{"formula": "PbSrSn2O6", "sg": "Fm-3m", "xc": "PBE", "calculated density [g/cm³]": 7.485, "average nearest-neighbor distance [angstrom]": 2.228, "a-axis lattice constant [angstrom]": 8.230, "shortest interatomic distance involving Pb [angstrom]": 2.910}
{"formula": "WMoSe₄", "case": "atomically thin sheet, +4% equibiaxial in-plane strain", "xc": "MACE-MPA-0 (machine-learned potential)", "strain energy per atom [meV/atom]": 42.71, "mean in-plane 2D stress (positive = tensile) [N/m]": 4.776}
{"formula": "CdInGaSe₄", "sg": "I4̄", "case": "-4.5% biaxial strain parallel to (110)", "xc": "HSE06@PBE", "computed direct gap E_g,dir [eV]": 1.716}
{"formula": "rhombohedral LaAlO3", "sg": "R-3c", "case": "+3% biaxial strain in the (11-20) plane, other dimensions held", "xc": "HSE06@PBE", "computed direct gap E_g,dir [eV]": 5.524, "measured": "unstrained LaAlO3 (R-3c): band gap 5.6 eV (single crystal, optical measurement)"}
{"formula": "PtSSe", "case": "sheet, +1.6% biaxial strain in its plane", "xc": "PBEsol", "lowest optical-branch frequency at the BZ center (negative for an imaginary mode) [1/cm]": 205.6}
{"formula": "cubic BaTiO₃", "sg": "Pm3̄m", "xc": "GW (G₀W₀@PBE)", "computed direct gap E_g,dir [eV]": 3.168, "measured": "band gap 3.41 eV (thermal gap from high-temperature equilibrium conductivity (above 600 C), conductivity minimum vs PO2)"}
{"formula": "WReS₂Se₂", "sg": "P6̄m2", "xc": "rSCAN", "remark": "doubtful: it includes the strain energy of another functional's geometry", "formation enthalpy [eV/atom]": -0.5}
{"formula": "Ga4PN3", "sg": "P-43m", "case": "on the lattice of Ga4AsN3", "xc": "PBEsol", "average nearest-neighbor distance [angstrom]": 2.056, "mean distance between the phosphorus site and the 4 closest atoms [angstrom]": 2.237}
{"formula": "Pb₃Zn₂SeTe₄", "sg": "C2/m", "case": "ε_[100] = +1.6%, uniaxial", "xc": "PBEsol", "atomic volume [A^3/atom]": 30}
{"formula": "NaRb₃H₄", "sg": "Pmmm", "xc": "PBE", "computed energy band gap [eV]": 2.4}
{"formula": "Ge₄S₂SeTe", "case": "atomically thin sheet", "xc": "PBE", "electron effective mass [m₀]": 0.20}
{"formula": "BaNi₂As₂", "sg": "I4/mmm", "case": "at p = 20 GPa", "xc": "MACE-MPA-0 (machine-learned potential)", "atomic volume [A^3/atom]": 16}
{"formula": "Fe₃Sn", "sg": "Fm3̄m", "xc": "PW91", "N(E) within ~0.2 eV of E_F [states/eV per atom]": 0.855, "average v_F [10⁵ m/s]": 3.322, "spin polarization near the Fermi level [%]": -35.39, "largest local magnetic moment (spin contribution) [μB]": 2.590, "measured": "Fe3Sn (D0_19, P63/mmc): ordered moment 2.27 μB (for Fe, 77 K)"}
{"formula": "SrCuOS", "sg": "Pm", "case": "ε_[100] = -3%, uniaxial", "xc": "LDA", "a-axis lattice constant [angstrom]": 6.185, "lattice parameter b [angstrom]": 3.394, "lattice parameter c [angstrom]": 6.502, "calculated density [g/cm³]": 4.988, "average nearest-neighbor distance [angstrom]": 2.105, "shortest S–neighbor distance in the first coordination shell [angstrom]": 2.140}
{"formula": "Hf₂TiTaSi₄", "sg": "Pmmm", "case": "at p = 12 GPa", "xc": "PBE", "a-axis lattice constant [angstrom]": 3.671, "lattice parameter b [angstrom]": 4.420, "lattice parameter c [angstrom]": 7.482, "calculated density [g/cm³]": 9.549, "average nearest-neighbor distance [angstrom]": 2.594}
{"formula": "Sr₂HfMnO₆", "sg": "P4/mmm", "case": "P4/mmm starting geometry", "xc": "PBEsol", "remark": "not the ground state", "formation enthalpy [eV/atom]": -2.8}
{"formula": "W₄MoN₅", "sg": "P6̄m2", "xc": "PET-OMAD-S (machine-learned potential)", "compression modulus [GPa]": 353}
{"formula": "YAl2N3", "sg": "C2/c", "xc": "LDA", "remark": "doubtful: it includes the strain energy of another functional's geometry", "formation enthalpy [eV/atom]": -1.7}
{"formula": "NbP", "sg": "P6₃/mmc", "case": "initially NiAs-type", "xc": "PET-OMat-S (machine-learned potential)", "compression modulus [GPa]": 173, "measured": "NbP (I41md): bulk modulus 207 GPa (synchrotron XRD in a diamond anvil cell)"}
{"formula": "Mg10GeBi", "sg": "C2", "case": "at 4.5 GPa", "xc": "r2SCAN+D3(BJ)", "N(E) within ~0.4 eV of E_F [states/eV per atom]": 0.404}
{"formula": "Ge₄SSe₃", "sg": "P2₁", "case": "ε_[010] = +2.4%, uniaxial", "xc": "rev-vdW-DF2", "atomic volume [A^3/atom]": 23}
{"formula": "bcc Sr", "xc": "LDA", "N(E) within ~0.2 eV of E_F [states/eV per atom]": 0.995, "orientation-averaged ρλ product [10⁻¹⁶ Ω m²]": 28.11}
{"formula": "ScAl₂B₃N₆", "sg": "Amm2", "case": "in the unit cell of GaAl₂B₃N₆", "xc": "PBE+D3(BJ)", "electron effective mass [m₀]": 0.47}
{"formula": "cubic Rb₂KCrF₆", "case": "in the unit cell of Rb₂AgCrF₆", "xc": "PBE", "average nearest-neighbor distance [angstrom]": 2.211, "mean distance between the potassium site and the 6 closest atoms [angstrom]": 2.462}
{"formula": "Pb₂NiVO₆", "sg": "C2/m", "xc": "r²SCAN", "computed E_CBM − E_VBM over the mesh k-points only (may exceed the true E_g, taken as 0 if below 0.1 eV) [eV]": 0.00}
{"formula": "HgBe₃S₃Se", "sg": "P3m1", "xc": "PET-OMat-S+D3(BJ) (machine-learned potential)", "elastic tensor component C44 [GPa]": 37.42}
{"formula": "CoPd", "sg": "P-6m2", "xc": "PBEsol", "a-axis lattice constant [angstrom]": 2.651, "lattice parameter c [angstrom]": 4.208, "calculated density [g/cm³]": 10.72, "average nearest-neighbor distance [angstrom]": 2.602}
{"formula": "CuAl", "sg": "P-6m2", "xc": "PBE", "lowest optical-branch frequency at the BZ center (negative for an imaginary mode) [1/cm]": 171.1}
{"formula": "ReTe₂", "sg": "R3m", "case": "at p = 1.5 GPa", "xc": "rev-vdW-DF2", "relative volume variation [%]": -3.638}
{"formula": "NaLiO", "sg": "P6₃/mmc", "xc": "LDA", "a-axis lattice constant [angstrom]": 3.251, "lattice parameter c [angstrom]": 6.475, "calculated density [g/cm³]": 2.573, "average nearest-neighbor distance [angstrom]": 2.078}
{"formula": "W₂IrPt", "sg": "Pmm2", "xc": "PET-OMat-S (machine-learned potential)", "formation enthalpy [eV/atom]": -0.3}
{"formula": "BaBr₂", "sg": "P6̄2m", "case": "in the unit cell of BaCl₂", "xc": "PET-OMAD-S (machine-learned potential)", "compression modulus [GPa]": 61, "measured": "unstrained BaBr2 (Pnma): bulk modulus 38.6 GPa"}